First-principles data

Cs2NaAs3O9 (P21/c) was studied in DD-r²SCANH with spin-orbit coupling, where its DD-r²SCANH E_g(min. direct) − E_g(fundamental) equals 0.00 eV.
Within r2SCAN meta-GGA, Hf3ON3 (Pm-3m) is found to have a polarization-dependent reflectance difference (633 nm) of 0 points, an average interband ε_2 from 800 to 2500 nm of 7.8, an average 700–1350 nm optical absorption per particle volume for a small spherical nanoparticle in water of 26.1 μm² per μm³ and an average 400–700 nm optical absorption per particle volume for a small spherical nanoparticle in water of 12.4 μm² per μm³.
Within r²SCAN+DMFT at 600 K with a fixed double counting, paramagnetic, with an assumed rate for phonons, ThMn3NiP12 (R-3) (double counting: fixed, bands: r2scan, kelvin: 600) (remark: with mostly assumed scattering) is found to have a ρ(T = 600 K) calculated within DMFT of 329 micro-ohm cm and a S (DMFT, 600 K) of 103 μV K⁻¹.
Within HSE06+D3, GaTeCl (Pnnm) is found to have a cell volume per atom of 27.7 Å³ per atom. Measurements on it find a volume of 28.80 Å³/atom (diffraction).
Pt12Ga3Sb (P4/mmm) was studied in r2SCAN meta-GGA, where its intermediate-to-maximum principal plasma frequency ratio equals 1, its total solar absorptance of a smooth, flat surface equals 41 %, its T_vis (daylight, 200 nm thick film) equals 0.00 %, its plasmonic figure of merit −ε′/ε″ at 555 nm equals 0.00, its reflectance (555 nm) equals 61 % and its polarization-dependent reflectance difference (555 nm) equals 4 points.
SrPbSe2 (I4_1/amd) was studied in r²SCAN+rVV10, where its theoretical density equals 6.32 g/cc and its cohesive energy per atom equals 4.14 eV atom⁻¹.
Within HSE06 hybrid DFT, LuB3O6 (R3c) is found to have a calculated minimum vertical gap between the valence and conduction bands of 6.90 eV.
the (001) MoB2O6 surface (C2) was studied in r2SCAN meta-GGA, where its valence band maximum below the vacuum level equals 8.41 eV.
Within HSE06+D3, Bi4Se3 (R-3m) is found to have a cell volume per atom of 28.7 Å³ per atom. In experiments on Bi4Se3 (R-3m), the volume is 30.08 Å³/atom (diffraction).
Within r2SCAN meta-GGA, MoRe3B4 (P3m1) (wavelength: 633, thickness: 10) is found to have a b* color value (+ yellow, − blue) of 0.0, a chroma √(a*² + b*²) of 2, a total solar absorptance of a smooth, flat surface of 44 %, a T_vis (daylight, 10 nm thick film) of 18 %, a width of the photon-energy range with indefinite permittivity of 0.00 eV and a polarization-dependent reflectance difference (633 nm) of 9 points.
cubic BAs was studied in HSE06+D3, where its high-frequency dielectric constant ε_∞ equals 8.82, its frequency of the lowest-lying optic mode at the zone centre equals 739 cm^-1 and its max. Gamma-point phonon frequency (incl. LO/TO splitting) equals 744 cm^-1.
Within r²SCAN+U, Mo2O3 (Pbcn) is found to have a G of 71 GPa and an elastic modulus of 191 GPa.
Sr2MgBi2 (Cmc2_1) was studied in HSE06 hybrid DFT, where its calculated minimum vertical gap between the valence and conduction bands equals 1.01 eV.
Within r2SCAN meta-GGA, Y2MoO6 (C2/c) is found to have a heat of formation of -3.21 eV atom⁻¹.
Ca2CrRe2O12 (Pbcn) was studied in r2SCAN meta-GGA, where its cell volume per atom equals 20.4 Å³ per atom.
Within HSEsol, AlAs3Te6 (Cm) is found to have a calculated minimum vertical gap between the valence and conduction bands of 1.02 eV, a calculated electronic band gap E_g with SOC included of 0.60 eV, a theoretical density of 6.06 g/cc and a decomposition energy (negative if stable) of 5 meV per atom.
Within r2SCAN meta-GGA, DyHg2 (P6/mmm) is found to have a heat of formation of -0.49 eV atom⁻¹.
CuAu-ordered In0.5Ga0.5P (P-4m2) was studied in ensemble Monte Carlo (on r²SCAN's valleys corrected by HSE06), where its relative decrease in electron velocity between the peak-velocity field and twice that field equals 10 %, its maximum electron drift velocity equals 1.78 10⁷ cm/s, its applied field needed to bring electrons to 90% of their highest drift velocity equals 8.8 kV/cm, its electron mobility parallel to the electric field (Monte Carlo) equals 3400 cm2/V·s, its mean electron energy ⟨E⟩ (F = 100 kV/cm) equals 0.578 eV and its average electron velocity over the first 50 nm at 100 kV/cm equals 3.56 10⁷ cm/s.
The (116) surface of Be2PdSe3 (P42/mmc) was studied in r2SCAN meta-GGA, where its surface energy γ equals 0.64 J m-2.
Cu21OTe16 (Pm) was studied in DFT (PBEsol), where its calculated energy gap equals 0.00 eV.
Ca3FeSb (Pm-3m) was studied in r2SCAN meta-GGA, where its intermediate-to-maximum principal plasma frequency ratio equals 1, its total solar absorptance of a smooth, flat surface equals 50 %, its T_vis (daylight, 10 nm thick film) equals 26 %, its plasmonic figure of merit −ε′/ε″ at 555 nm equals 0.05, its reflectance (555 nm) equals 52 % and its polarization-dependent reflectance difference (555 nm) equals 0 points.
MgTa3B8 (P6/mmm) was studied in r2SCAN meta-GGA, where its compression modulus equals 277 GPa.
MgS (P6_3/mmc) was studied in r²SCAN+rVV10, where its largest eigenvalue of κ_lat (r2SCAN, phonon BTE, T = 300 K) equals 28.54 W/m·K.
Within r2SCAN meta-GGA, BaHgSn (P6_3/mmc) is found to have a G of 25 GPa and an elastic modulus of 60 GPa.